DFT results

Compound; Space group; Case; Theory; Remark; Result; experiment
Sn3Si5; Fmm2; P substituting for Si (site 3 of 3), 1 in 20; HSE06; -; "calculated widest DOS gap near the Fermi level EF 0.442 eV; calculated ε(lowest unoccupied) − ε(highest occupied) 0.000 eV"; -
NiC4N6; P42/mnm; -; N12; -; largest on-site spin moment 1.520 μB; NiC4N6 (Pnnm): ordered moment 2.21 μB (for Ni, neutron powder diffraction)
MnV2Br6; C2/m; 2D sheet, 1 layer; r2SCAN; not the ground state; net spin moment 1.22 μB per atom; -
Pb8Se3Te2S3; P2/m; -; LAK; -; average volume per atom 32.0 Å³/atom; -
(100)-oriented MoTi2Ge2 surface; P4/mbm; 13.2 Å film; HSE06; -; D(E) averaged from about 0.2 eV below to about 0.2 eV above EF 0.537 states/eV per atom; -
BeGeAs2; I-42d; (110) surface, 7.6 Å film; HSE06; -; E_vac − E_VBM 5.50 eV; -
ZrLiCsF6; P312; -; PET-MAD-S 1.6 (machine-learned potential); -; "Voigt–Reuss–Hill shear modulus 11.01 GPa; Young's modulus (Voigt–Reuss–Hill average) 29.06 GPa; single-crystal elastic constant C11 45.12 GPa; single-crystal elastic constant C12 20.91 GPa; single-crystal elastic constant C13 17.34 GPa; single-crystal elastic constant C33 41.49 GPa"; -
(100)-oriented RuPdSrGe2 surface; I-4m2; 8.4 Å film; rMS-RPBEl; -; work function Φ 3.71 eV; -
CoTeI; Pmmn; neutral iodine antisite on the tellurium site (I(Te)), 24-atom cell, from the pure elements; r2SCAN; doubtful: it includes the strain energy of another functional's geometry; energy of formation 0.10 eV; -
(10-10)-oriented GaAu2Y3Mg3 surface; P-62m; 19.7 Å film; PBEsol; doubtful; D(E) averaged from about 0.2 eV below to about 0.2 eV above EF 0.698 states/eV per atom; -
Pd2Pt3; -; (110) slab, about 8 Å thick ({100} on the underlying cubic axes), with Au for the outermost Pd; HSE06; -; work function Φ 5.54 eV; -
TlO4Br; Pnma; -; PET-MAD-S 1.6 (machine-learned potential); -; average volume per atom 17.9 Å³/atom; -